{"formula": "NiPSe3", "sg": "C2/m", "case": "+2.4% biaxial strain in the (001) plane", "measured": "unstrained NiPSe3 (C2/m): optical gap = 1.2 eV", "xc": "r2SCAN+rVV10", "remark": "not the ground state", "calculated bandgap [eV]": 0.48}
{"formula": "Y2CuAl", "sg": "Fm-3m", "xc": "r2SCAN", "density [g/cc]": 4.915, "mean nearest-neighbor separation [Å]": 3.088, "lattice parameter a [Å]": 7.131, "average Al-site bond length (8 nearest neighbors) [Å]": 3.088}
{"formula": "Mn2CoGe", "sg": "#216", "case": "-0.75% strain applied along the [001] axis", "measured": "unstrained Mn2CoGe (F-43m): saturation moment per atom = 0.7475 μB (polycrystal, 5 K, SQUID)", "xc": "PBEsol+SOC", "remark": "doubtful", "magnetic moment [μ_B/atom]": 0.75}
{"formula": "CsRbGeF4Br2", "sg": "#119", "xc": "PBEsol", "incompressibility [GPa]": 14}
{"formula": "CsRbLiInH6", "sg": "#156", "case": "biaxially strained by -0.8% in the (0001) plane", "xc": "LDA", "calculated minimum direct energy gap [eV]": 1.381}
{"formula": "BeHg2Zn2Se5", "sg": "I-4m2", "case": "+2.4% uniaxial strain along [100], other dimensions held", "xc": "HSE06", "calculated minimum direct energy gap [eV]": 1.224, "E_strain [meV per atom]": 4.081, "σ (uniaxial, tension positive) [GPa]": 2.219}
{"formula": "La2AgCd3", "sg": "#187", "xc": "HSE06", "formation energy per atom [eV/atom]": -0.38}
{"formula": "ZrO2", "sg": "P42/nmc", "case": "at 20 GPa", "measured": "ZrO2 (tetragonal, P42/nmc) at ambient pressure: highest zone-centre phonon = 648 cm⁻¹ (powder, Raman spectroscopy)", "xc": "r2SCAN", "remark": "without LO-TO splitting", "highest phonon wavenumber at q = 0 (without LO–TO splitting) [cm^-1]": 731}
{"formula": "alpha-Sn", "sg": "Fd-3m", "case": "+4.5% biaxial strain in the (001) plane", "measured": "unstrained Sn (Fd-3m): band gap = 0 eV (at an unstated temperature)", "xc": "HSE06", "remark": "doubtful", "calculated bandgap [eV]": 0.24}
{"formula": "YScPd2", "sg": "#225", "xc": "HSE06", "remark": "without LO-TO splitting", "highest phonon wavenumber at q = 0 (without LO–TO splitting) [cm^-1]": 208}
{"formula": "KHSe", "sg": "R3m", "xc": "PBEsol", "calculated minimum direct energy gap [eV]": 2.583}
{"formula": "NbZrCu2", "sg": "#99", "xc": "PBEsol", "incompressibility [GPa]": 153}